HSE06 run on monoclinic Ge2Sn in C2/m, #12 finished: V/N = 26.7 Å³ per atom
PBEsol run on orthorhombic SrCO3 (strontium carbonate) in Imm2, #44 finished: V/N = 13.5 Å³ per atom [experiment: SrCO3 (Pnma): volume 12.76 Å³/atom (diffraction)]